First-principles data

Q: What does PET-MAD-S 1.6 (machine-learned potential) give for MgAu2AgAl2 (11-20) (P-3m1) (film thickness 9.0 Å)?
A: The surface formation energy is 0.99 J/m².

Q: What does TM give for Ti6Ru7Al16 (Fm-3m)?
A: The density of states within about 0.4 eV of the Fermi energy is 0.745 states/eV per atom.

Task: estimate the r2SCAN meta-GGA result for BiSbV2O8 (I-4).
Answer: volume 12.4 A^3/atom

Q: What does GGA-PBEsol give for a neutral N vacancy defect (VN) (next to 6 Hf) in ScHf3N4 (Pm-3m) (supercell size: 32 atoms, reference: pure elements)?
A: The formation energy E_f is 3.70 eV.

Q: What does SG4 give for D022 Pd3In?
A: The density of states within about 0.4 eV of the Fermi energy is 0.603 states/eV per atom.

Q: What does GGA-PBEsol give for InGaSb2 (P3m1)?
A: The bulk modulus B_0 is 46 GPa.

Task: estimate the HISS result for RuNi4Al5 (100) (C2/m) (film thickness 11.8 Å).
Answer: density of states within about 0.2 eV of the Fermi energy 0.261 states/eV per atom

Q: What does HSE06 hybrid DFT give for Sr2CaZn9 (100) (C2/m) (film thickness 13.5 Å) (remark: doubtful: it includes the strain energy of another functional's geometry)?
A: The surface formation energy is 0.63 J/m².

Task: estimate the r2SCAN meta-GGA result for a neutral Si vacancy (site 7 of 8) in SnGe2Si4 (Imm2) (28-atom cell).
Answer: mean outward NN displacement Δr around the defect -0.336 Å and maximum atomic displacement in the host lattice 1.101 Å

Task: estimate the r²SCAN+SOC result for the (001) surface of Zn2ZrGe2 (Cmcm) (5.7 Å film).
Answer: E_vac − E_F 4.52 eV

Q: What does GGA-PBEsol give for Zr3GeO8 (P-43m)?
A: The ΔH_f is -3.09 eV atom⁻¹.

Task: estimate the sX-LDA result for CdTe.
Answer: calculated maximum gap around the Fermi energy 1.301 eV and calculated E_gap (HOMO-LUMO) 1.301 eV
Experiment gives it a band gap of 1.5 eV (bulk).

Q: What does HSE06 hybrid DFT give for a substitutional Ag impurity at the Ge site (AgGe) (site 4 of 4) in ordered GeS0.25Se0.75 (P21) (1 out of 16) (remark: doubtful: the k-mesh, or the interpolation on it, may be too coarse)?
A: The calculated maximum gap around the Fermi energy is 1.169 eV.
Experiment gives GeS0.25Se0.75 (alloy, Pnma) a band gap of 1.27 eV (nanostructure, diffuse reflectance).

Q: What does HISS give for the (010) surface of Na3ErCl6 (P21/c) (3.6 Å film)?
A: The calculated energy gap is 4.15 eV.

Q: What does HISS give for a substitutional Si impurity at the Ge site (SiGe) (site 2 of 4) in Y3Mn2Ge7 (Cmmm) (dopant: Si, 7.14%)?
A: The density of states within about 0.4 eV of the Fermi energy is 0.363 states/eV per atom.

Task: estimate the r2SCAN meta-GGA result for ordered Mg0.5Cd0.5S0.5Se0.5 (P3m1).
Answer: unit cell dimension a 4.188 Å and c 20.39 Å

Q: What does r²SCAN+rVV10 give for FeAlGe (P42/mmc)?
A: The density of states within about 0.4 eV of the Fermi energy is 0.601 states/eV per atom.

Task: estimate the r2SCAN meta-GGA result for Fe4Co (010) (Fmmm) (film thickness 4.0 Å) (remark: doubtful).
Answer: spin polarization near E_F -72.48 %

Q: What does HSE06 hybrid DFT give for B19 MoRh (100) (film thickness 8.8 Å)?
A: The density of states within about 0.2 eV of the Fermi energy is 0.680 states/eV per atom.

Task: estimate the r2SCAN meta-GGA result for a substitutional Mo impurity at the Bi site (MoBi) in La4GeBiTe2 (P2/m) (1 out of 4).
Answer: density of states within about 0.4 eV of the Fermi energy 0.209 states/eV per atom

Q: What does rev-vdW-DF2 give for a substitutional Cd impurity at the Ca site (CdCa) in Ca6YSe8 (I4/mmm) (1 out of 12)?
A: The ΔE_sub is 3.44 eV.

Q: What does HSE06 hybrid DFT give for BaHfAs2O8 (C2/m)?
A: The calculated maximum gap around the Fermi energy is 6.012 eV and the calculated E_gap (HOMO-LUMO) is 6.012 eV.

Task: estimate the HSE06 hybrid DFT result for K2CdSnS4 (C2).
Answer: calculated energy gap 3.02 eV
Measurements on K2CdSnS4 (monoclinic) find a band gap of 2.2 eV.

Q: What does rVV10 give for a substitutional In impurity at the Mo site (InMo) (site 2 of 2) in ZrMo2ReS8 (Pmm2) (1 out of 4)?
A: The ΔE_sub is 3.01 eV.

Task: estimate the DFT-LDA result for the (001) surface of RbAuSeS2 (C2/c) (13.7 Å film).
Answer: IP 4.98 eV

Task: estimate the SOGGA result for HfRhCuZn (110) (F-43m) (film thickness 8.7 Å).
Answer: density of states within about 0.2 eV of the Fermi energy 0.520 states/eV per atom

Task: estimate the MACE-MPA-0 (machine-learned potential) result for ordered Mg1.5Cd0.5Cu3Si (P3m1).
Answer: Voigt–Reuss–Hill shear modulus 50.15 GPa, Young's modulus (Voigt–Reuss–Hill average) 127.9 GPa, highest Γ-point phonon frequency of the simulation cell 352.3 cm⁻¹, ΔH_mix relative to Mg2Cu3Si (P63/mmc) and Cd2Cu3Si (P63/mmc) -8.615 meV atom⁻¹, Poisson's ratio (Voigt–Reuss–Hill average) 0.276 and longitudinal wave velocity of the polycrystalline aggregate 5.238 km/s

Task: estimate the GGA-PBEsol result for WNi3Pt3Cu5 (Cm).
Answer: ΔH_mix relative to WPt6Cu5 (Cmmm) and WNi6Cu5 (Cmmm) -0.170 meV atom⁻¹

Q: What does HSE06 hybrid DFT give for HgZn2SSe2 (010) (Imm2) (film thickness 6.1 Å)?
A: The calculated energy gap is 2.06 eV.

Q: What does HSE12s give for stannite Cu2CdSnTe4?
A: The calculated E_gap (HOMO-LUMO) is 0.883 eV.

Q: What does r2SCAN meta-GGA give for a neutral Sn vacancy defect (VSn) (6-fold site) in Co3Sn2 (R-3m) (30-atom supercell, Co-rich conditions)?
A: The formation energy E_f is 1.89 eV.

Task: estimate the MACE-MPA-0 (machine-learned potential) result for Hf3C2O (C2/m).
Answer: wavenumber of the lowest-lying optical phonon at the Brillouin zone centre (negative if imaginary) 93.22 cm⁻¹